At the PBE+D3(BJ) level, Sb2SSeI2 (Pmn2_1) shows a lattice constant a of 4.082 Å, a lattice parameter b of 8.547 Å and a unit-cell edge length c of 10.25 Å.
At the DFT (r2SCAN) level, ordered Ge0.75Si0.25 (P-6m2) shows a lattice constant a of 3.950 Å and a unit-cell edge length c of 13.05 Å.
At the DFT (LDA) level, a neutral O vacancy in rutile SnO2 (P42/mnm) (under +3% of biaxial strain in the (001) plane, 24-atom cell) shows an average outward displacement of the defect's nearest neighbors of -0.035 Å and a maximum host-atom displacement Δr_max of 0.097 Å.
According to HSE06@PBE, Pb3SeTe2 (10-10) (P-3m1) (15.8 Å film) has a CBM depth below vacuum of 3.9 eV.
At the DFT-PBE level, a (111) thin film of molybdenum (about 10 Å thick, with Ag for the outermost Mo) shows a work function of 4.1 eV.
According to optB88-vdW, the (111) surface of bcc Fe (Im-3m) (6.4 Å film) has a calculated bandgap of 0.0 eV. In experiments on bulk Fe (Im-3m), the band gap is 0 eV (a metal, no gap).
At the DFT (r2SCAN) level, diniobium pentoxide (Pbam) shows a calculated largest energy gap near the Fermi level of 3.038 eV and a calculated E_gap (HOMO-LUMO) of 3.038 eV. Experiment gives Nb2O5 (phase not stated) a band gap of 3.4 eV (approximate).
According to PET-OMat-S (machine-learned potential), Ca3BN3 (110) (P4/mmm) (12.6 Å film) has a specific surface energy of 0.6 J m⁻².
According to rev-vdW-DF2, a neutral O vacancy (next to 2 Ti) in Pb2HfTiO6 (Pm) (30-atom cell) has a calculated largest energy gap near the Fermi level of 1.406 eV and a calculated E_gap (HOMO-LUMO) of 0.668 eV.
At the DFT-PBEsol level, ordered Mg0.25Zn0.75Te (I-42m) shows a V/N of 29 Å³/atom.
According to r2SCAN+D3(BJ), cotunnite-type thorium disulphide (001) (4.3 Å film) has a CBM depth below vacuum of 3.6 eV.
According to SCAN, Zr2IrPdNi4Si8 (Pm) has a calculated bandgap of 0.0 eV.